Calculated properties

According to HISS, a (100) film of Ti2RuSi2 (about 9 Å thick (on the ordered crystal's own axes), with Hf for the outermost Ti) has a density of states within about 0.2 eV of the Fermi level of 0.321 states/eV per atom.
According to PBEsol, InGa4P2Sb3 (R3m) has a density of states within about 0.2 eV of the Fermi level of 0.035 states/eV per atom.
At the PBEsol level, a nitrogen-for-oxygen substitution (NO) in RaB2SnO6 (#148) (substitution level 1/18) shows a substitution energy of 4.85 eV.
At the r2SCAN level, a neutral Mn interstitial in Cs2Mn3Se4 (Ibam) (36-atom cell) (remark: not the ground state) shows a computed widest gap near the Fermi level of 0.813 eV and a computed gap between filled and empty levels of 0.083 eV.
According to r2SCAN, HfTi3N (#38) (remark: doubtful: the cell and its end members may not have kept one structure) has an energy of mixing from Ti4N and Hf4N in the Cmmm structure of 34.49 meV/atom.
According to PBEsol, Pd8SbP2 (#12) has a density of states within about 0.4 eV of the Fermi level of 0.379 states/eV per atom.
At the HSE06 level, tetragonal hafnium(IV) oxide shows a lattice constant a of 3.556 Å and a lattice constant c of 5.152 Å.
According to r2SCAN, Sc4As3Te (P63/mmc) has a formation energy of -1.60 eV per atom.
According to PBEsol, V3B3C (#63) has an elastic Debye temperature of 1035 K.
At the PBEsol level, a neutral lithium-on-sodium antisite (LiNa) in NaLi2InF6 (#146) (relative to the pure elements, supercell of 40 atoms) shows a formation energy of -0.14 eV.
According to WC, a film with its surfaces parallel to the (001) planes of HfGe (≈10-Å-thick layer) has a work function of 3.67 eV.
According to PBEsol, the (001) facet of RhCo (#10) (t_film = 18.9 Å) has a mean distance to the nearest neighbour of 2.502 Å, a distance between the film's outermost nuclei of 16.89 Å and a shortest distance between two atoms of 2.443 Å.
According to HISS, the (110) facet of CrRu2Zn (#123) (t_film = 8.1 Å) has a work function of 4.75 eV.
According to PBEsol, the (10-11) facet of Li2TeF6 (#162) (t_film = 9.6 Å) has an ionization potential of 7.17 eV.
At the PBEsol level, the (10-10) facet of YNi2Ge (#194) (t_film = 3.5 Å) shows a work function of 3.35 eV.
At the PBEsol level, a neutral lanthanum-on-calcium antisite (LaCa) in CaLaRh2 (#123) (relative to the pure elements, supercell of 32 atoms) shows a formation energy of -0.48 eV.
At the PET-OMat-S (machine-learned potential) level, MgZnGa4Se6Te2 (#5) shows a volume of 27.4 Å³ per atom.
According to PBEsol, zircon-type gadolinium chromate(V) has a volume of 13.4 Å³ per atom. When it is measured, the volume is 13.66 Å³/atom (diffraction).
At the PBEsol level, cesium chlorostannate (Cs2SnCl6) (#164) shows a mean electron effective mass of 0.68 electron masses.
At the MACE-MPA-0 (machine-learned potential) level, Cu2SiSSe2 (#36) shows a formation energy of -0.32 eV per atom.
According to r2SCAN, Sc4RuPd3 (#123) has a formation energy of -0.90 eV per atom.
According to PBEsol, the (111) facet of Y2FeGa6 (#225) (t_film = 9.9 Å) has a net magnetic moment of 0.23 μB per atom.
According to vdW-DF2, a neutral bismuth vacancy (VBi) (site 3 of 4) in SrLa2Bi9 (#123) (periodic cell with 24 atoms) has a density of states within about 0.4 eV of the Fermi level of 0.570 states/eV per atom.
At the rev-vdW-DF2 level, In substituting for Al (3-fold site) in IrAl3 (P63/mmc) (16.7% In) shows a density of states within about 0.4 eV of the Fermi level of 0.252 states/eV per atom.